1. (10-10)-oriented Hf3PtAl3Ge2 surface in #189, slab thickness = 11.7 Å: HSE12s (remark: doubtful: it includes the strain energy of another functional's geometry) γ_surf 1.34 J/m^2
2. Mg6NiO8 in #225, neutral Mg_i center, 30-atom host supercell, chemical potentials taken from the elemental phases: r2SCAN+rVV10 formation enthalpy -4.67 eV
3. Ba4AuAg2 in #12: PET-OMAD-S (machine-learned potential) formation energy per atom -0.27 eV/atom
4. AmOBr, Y_Am center in a sheet, doped with 25% yttrium: r²SCAN (remark: doubtful) workfunction 5.25 eV
5. (101)-oriented AuCu surface in #141, slab thickness = 10.3 Å: r²SCAN γ_surf 1.49 J/m^2
6. Zr2TiAl3 in P63/mmc, neutral Ti vacancy, 36-atom cell: vdW-DF3-opt2 (remark: doubtful: the average over energy may be far from the value at the Fermi level itself, and can even change the other way) N(E) within ~0.4 eV of EF 0.882 states/eV per atom
7. (100)-oriented Ca6ZnAl surface in #139, slab thickness = 13.2 Å: HSEsol (remark: doubtful: it includes the strain energy of another functional's geometry) γ_surf 0.60 J/m^2
8. (110)-oriented Hf3MnN surface in #63, slab thickness = 9.3 Å: PBEsol N(E) within ~0.2 eV of EF 0.825 states/eV per atom, spin polarization P close to the Fermi level -6.23 %, maximum local spin moment 2.882 μ_B
9. DyMn2Ge2 in I4/mmm: HSE06 N(E) within ~0.2 eV of EF 0.381 states/eV per atom, spin polarization P close to the Fermi level -38.72 %, maximum local spin moment 5.063 μ_B; vs expt.: ordered moment = 10.2 μB (for Dy, neutron diffraction)
10. Ni3Al8 in #12, neutral Vac_Ni center (next to 12 Al), 33-atom host supercell, Al-rich regime: PBEsol formation enthalpy 0.55 eV
11. antiperovskite Rb3AuO, Zn_Au center, site fraction 1/7: HSE06 (remark: doubtful: it includes the strain energy of another functional's geometry) substitution energy E_sub 1.70 eV
12. Sc15RuN16 in #229: WC (remark: doubtful: the smearing may have much effect on the result) maximum local spin moment 0.001 μ_B
13. Pd2Te3Se in P21, neutral Te interstitial, 24-atom cell, from the pure elements: vdW-DF-C09 (remark: doubtful: it includes the strain energy of another functional's geometry) formation enthalpy 2.92 eV
14. Sr5Ge3 in #140, As_Ge center (9-fold site), site fraction 1/12: PBEsol (remark: doubtful: it relaxed to a cell whose proportions differ from the given one's by over 8%) substitution energy E_sub -1.10 eV
15. Pd4Ag5 in I4/mmm: EAM (force field) atomic volume 15.8 Å³ per atom
16. Ga4SnSb2Se in I-42m, As substituting for Sb, 1 in 10: r2SCAN+D3(BJ)+SOC (remark: doubtful: it includes the strain energy of another functional's geometry) substitution energy E_sub -0.41 eV
17. PtNi5Al6 in Cmmm, (010) surface, 6.2 Å film: HISS workfunction 4.90 eV
18. (110)-oriented ScZrRh2 surface in #225, slab thickness = 9.1 Å: r²SCAN mean nearest-neighbour distance 2.715 angstrom, extent of the slab's atomic coordinates along the surface normal 7.172 angstrom, minimum atomic pair distance r_min 2.627 angstrom
19. Ti9VSi6 in #149, neutral Ti_i center, calculated in a cell of 32 atoms: r²SCAN maximum host-atom displacement 2.755 angstrom
20. BaSn2Te3 in P-1: PET-OMAD-S (machine-learned potential) formation energy per atom -0.73 eV/atom
21. CsAuCdSe2 in C2/m, neutral Cs vacancy, 30-atom cell, from the pure elements: HSE06 (remark: doubtful: it includes the strain energy of another functional's geometry) formation enthalpy 3.60 eV
22. GaAl6BN8 in #216, neutral Vac_Al center, calculated in a cell of 32 atoms: PBEsol (remark: doubtful: the moment doesn't fit the electron count, so bands are partly filled on this k-mesh) M_tot per cell 0.776 μ_B, maximum local spin moment 0.323 μ_B
23. LaPt2B2C in I4/mmm, Ge substituting for C, 1 in 5: r²SCAN N(E) within ~0.4 eV of EF 0.355 states/eV per atom
24. Ba2CaWO6 in #12: WC calculated Eg^dir 2.831 eV; vs expt.: Ba2CaWO6 (I4/m): optical gap = 3.6 eV (at room temperature, from the onset of optical absorption)
25. Pd4Au3Sn2 in C2/m, (001) surface, 8.4 Å film: HSE06 (remark: doubtful: it includes the strain energy of another functional's geometry) γ_surf 1.21 J/m^2
26. PtNi6Zn2 in #12: r²SCAN N(E) within ~0.2 eV of EF 0.843 states/eV per atom, spin polarization P close to the Fermi level -54.23 %, maximum local spin moment 0.625 μ_B
27. Mg3HgZn2Te6 in P3m1, neutral Te vacancy (site 3 of 6), 36-atom cell: PBEsol calculated max. energy gap near EF 0.588 eV, calculated electronic gap between occupied and empty levels 0.588 eV
28. Sc3AsS2 in #164: v2-sregTM N(E) within ~0.2 eV of EF 0.455 states/eV per atom
29. RuAl2 in #139, Pd_Al center, doped with 10% palladium: LDA calculated electronic gap between occupied and empty levels 0.000 eV
30. Y2Pt2Sn in #127: r²SCAN N(E) within ~0.4 eV of EF 0.484 states/eV per atom
31. (100)-oriented Sr2CdSb2 surface in #36, slab thickness = 4.7 Å: r²SCAN calculated band gap 0.81 eV
32. TaCo2Al in #225: HSE06 (remark: doubtful) spin polarization P close to the Fermi level 76.86 %